Crystal & Symmetry & System & Method & Result & observed \\
\hline
SnSF2 & P1, #1 & - & r2SCAN+rVV10 & E_f -1.85 eV per atom & - \\
MgFeO2 & Fddd, #70 & - & r2SCAN+U & maximum atomic magnetic moment μ_max 3.44 μB; net magnetization 0.00 T; lowest energy among non-FM spin configurations, referenced to FM -35 meV per magnetic atom & - \\
Y2ZrGeTe6 & Fdd2, #43 & - & PET-MAD, harmonic, on a structure that the potential relaxed and DFT didn't & lowest Γ-point optical phonon frequency from a machine-learned potential (negative if imaginary) 37 1/cm; ω_max(Γ) (MLIP, no LO-TO splitting) 188 1/cm; lowest vibrational wavenumber among modes that double the unit cell (machine-learned force field, negative when imaginary) 20 1/cm; wavenumber of the largest imaginary mode from a machine-learned force field (written as negative, 0 if absent) 0 1/cm; highest phonon wavenumber calculated with a machine-learning force field 199 1/cm; average phonon frequency from a machine-learning interatomic potential 103 1/cm & - \\
aragonite CaCO3 & Pnma & - & the RPA on two polymorphs & RPA correction to the energy difference E − E_start 0.0 meV atom⁻¹; RPA relative energy (starting structure as zero) 0.0 meV atom⁻¹ & - \\
Li4Fe3CoAs4 & Pban, #50 & - & r²SCAN & maximum atomic magnetic moment μ_max 2.83 μB; net magnetization 0.00 T; absolute DOS spin polarization at E_F 0.00 % & - \\
Ca3Fe2B4C4AsP & Aea2, #41 & - & GGA-PBEsol & ρ_calc 3.94 g cm⁻³; formation energy with respect to competing phases 74 meV atom⁻¹; Fermi-level density of states 0.20 per eV per atom & - \\
RuIrO5 & C2221, #20 & - & r2SCAN+rVV10 & E_f -0.95 eV per atom & - \\
ZrNiAsH(11-21) slab & P-6m2, #187 & spin-restricted & r²SCAN & work function φ 4.27 eV & - \\
Ba4IrO7 & C2 & - & r²SCAN & magnetization M 0.00 Bohr magnetons per atom & - \\
Ga2IrO6 & C2, #5 & - & HSE & computed band gap 1.34 eV & - \\
HfGe4 & Pmma, #51 & spin-restricted & r2SCAN+rVV10 & ρ_calc 7.93 g cm⁻³; energy of cohesion 4.80 eV per atom; Fermi-level density of states 0.192 per eV per atom & - \\
Bi2FeTe5 & P2/m & - & r2SCAN+rVV10 & ρ_calc 7.54 g cm⁻³; formation energy with respect to competing phases 64 meV atom⁻¹; energy of cohesion 2.96 eV per atom; Fermi-level density of states 0.08 per eV per atom & - \\
Fe2AlB2 & Pbam, #55 & double counting: fixed, bands: r2scan, kelvin: 600 & r2SCAN+DMFT at 600 K with a fixed double counting, paramagnetic & band gap of the paramagnetic state from DMFT 0.0 eV; DMFT long-time local moment along one axis in the paramagnetic state, maximum over sites 0.78 μB; maximum instantaneous local moment along a single axis (DMFT) 1.78 μB & Fe2AlB2 (Cmmm): band gap 0 eV (metallic, no gap) \\
ZrSi2S6 & P21/c, #14 & - & r2SCAN+rVV10 & magnetization M 0.00 Bohr magnetons per atom & - \\
MgGa2GeO6 & P21/c, #14 & - & r²SCAN & ρ_calc 4.99 g cm⁻³; formation energy with respect to competing phases 26 meV atom⁻¹; energy of cohesion 5.03 eV per atom & - \\
HfWO5 & P-1, #2 & - & r2SCAN+rVV10 & computed band gap 3.35 eV & - \\
Ba2NiPdO5 & P-1 & - & PET-OMat, harmonic, on a structure that the potential relaxed and DFT didn't & lowest Γ-point optical phonon frequency from a machine-learned potential (negative if imaginary) 61 1/cm; ω_max(Γ) (MLIP, no LO-TO splitting) 566 1/cm; lowest vibrational wavenumber among modes that double the unit cell (machine-learned force field, negative when imaginary) 31 1/cm; wavenumber of the largest imaginary mode from a machine-learned force field (written as negative, 0 if absent) 0 1/cm; highest phonon wavenumber calculated with a machine-learning force field 586 1/cm; average phonon frequency from a machine-learning interatomic potential 288 1/cm & - \\
CoSnNbO6 & P42nm, #102 & - & r2SCAN+U+rVV10 & E_f -2.08 eV per atom & - \\
La2Ni2In(320) slab & Pbam, #55 & spin-restricted & r²SCAN & surface formation energy 1.05 J/m^2 & - \\
Be3N2 (triberyllium dinitride) & Cmc21, #36 & - & r²SCAN & modulus of rigidity 26 GPa; E-modulus 73 GPa & - \\
Fe9Si(101) slab & I41/a, #88 & - & r²SCAN & work function φ 4.20 eV & - \\
ZrAuTl & P4/nmm, #129 & - & HSE & computed band gap 0.00 eV & - \\
Sr2Al5 & Cmcm, #63 & spin-restricted & r²SCAN & ρ_calc 2.87 g cm⁻³; energy of cohesion 3.34 eV per atom; Fermi-level density of states 0.441 per eV per atom & - \\
TaSiN2H & P3m1, #156 & - & r2SCAN+rVV10 & E_f -0.85 eV per atom & - \\